DFT results

Within CHGNet 0.3.0 (machine-learned potential), cubic strontium titanium trioxide (Pm-3m) (+1.5% shear strain between [110] and [001]) is found to have a lowest q = 0 optical phonon frequency ν_opt (minus sign if imaginary) of -73.86 cm^-1.
Within DFT-PBEsol, PbSb2O6-type nickel(II) antimonate is found to have an enthalpy of formation of -1.3 eV/atom.
Within GW (G0W0 from PBE), AlSb (F-43m) is found to have a theoretical bandgap of 1.7 eV. In the lab, it shows a band gap of 1.6 eV.
Mo2Se7TeW2 (P3m1) (-4.5% biaxial strain in the (0001) plane, other dimensions held) was studied in PBE+D3(BJ), where its electron effective mass m* equals 0.37 m₀.
fluorite-type cobalt disilicide was studied in DFT-PBE, where its lowest q = 0 optical phonon frequency ν_opt (minus sign if imaginary) equals 325.7 cm^-1.
Within PBE+D3(BJ), Mo2ReS8V (Pmm2) (+1% biaxial strain in the (010) plane) is found to have a distance from sulfur to the furthest atom in its first coordination sphere of 2.417 Å and a relative change in the (010) interplanar spacing of -0.192 %.
Within DFT (r2SCAN), In2Al8P5Sb5 (Cm) (+4.5% uniaxial strain along [010]) is found to have a V/N of 26 Å^3/atom.
Within PET-OMAD-S (machine-learned potential), Na2SnMoO6 (R-3) is found to have a lowest q = 0 optical phonon frequency ν_opt (minus sign if imaginary) of 59.80 cm^-1.
S4Se2Sn3 (P-3m1) was studied in optB88-vdW (remark: doubtful), where its electron effective mass m* equals 0.36 m₀.
Within DFT-PBE, HgZnSeTe (R3m) is found to have an enthalpy of formation of -0.4 eV/atom.
D022 NbPd3 (I4/mmm) was studied in vdW-DF-C09, where its density of states within about 0.2 eV of the Fermi energy equals 0.488 states/eV per atom and its Fermi velocity averaged over the Fermi surface equals 4.520 10⁵ m/s.
GeIn2O7Si (Cm) (-0.75% uniaxial strain along [100]) was studied in PBE0@PBE, where its theoretical bandgap equals 5.0 eV.